Calculations on kesterite Cu2ZnSnSe4 (-1% uniaxial strain parallel to [001]) with PET-OMAD-S (machine-learned potential) yield a volume per atom of 22.6 A^3/atom. Experimentally, unstrained Cu2ZnSnSe4 (I-42m) has a volume of 22.93 Å³/atom (diffraction). With rigid-ion Morse (force field), we obtain for γ-Mg2GeO4 (remark: without LO-TO splitting) a highest Γ-point phonon frequency of 878 1/cm. When Mg2GeO4 (Fd-3m) is measured, the highest zone-centre phonon is 777 cm⁻¹ (powder, Raman). Calculations on In5P2As3 (No. 160) with DFT-r2SCAN (remark: without LO-TO splitting) yield a highest Γ-point phonon frequency of 325 1/cm. Calculations on MoNbAl6 (No. 65) with LAK yield a computed Eg of 0.00 eV. Calculations on LiAuMoO4 (No. 82) with DFT (LDA) (remark: doubtful: it relaxed to a cell whose proportions differ from the given one's by over 8%) yield an enthalpy of formation of -1.67 eV per atom. Calculations on SiS2 (Pna21) (+0.75% biaxial strain in the (001) plane) with DFT-HSE06 (remark: without LO-TO splitting) yield a highest Γ-point phonon frequency of 581 1/cm. In the lab, unstrained SiS2 (bulk chain structure of edge-sharing tetrahedra, Ibam) shows a highest zone-centre phonon of 630 cm⁻¹ (Raman). Calculations on Mg5In (P-62m) with PET-OMAD-S (machine-learned potential) yield an enthalpy of formation of -0.05 eV per atom. Calculations on V2MoPd (P4/nmm) with r²SCAN-L yield an enthalpy of formation of -0.16 eV per atom. With PET-MAD-S 1.6 (machine-learned potential), we obtain for Sr5MgSe6 (C2/m) a K0 of 48 GPa. Calculations on zinc-blende MgTe with DFT-r2SCAN yield a volume per atom of 33.7 A^3/atom. In the lab, MgTe (P63mc) shows a volume of 32.42 Å³/atom (diffraction). Calculations on PbSe2 (Pnnm) with DFT-r2SCAN yield a volume per atom of 32.0 A^3/atom. Calculations on SrPbO2 (No. 59) (in the unit cell of SrSnO2) with DFT-PBEsol (remark: without LO-TO splitting) yield a highest Γ-point phonon frequency of 609 1/cm.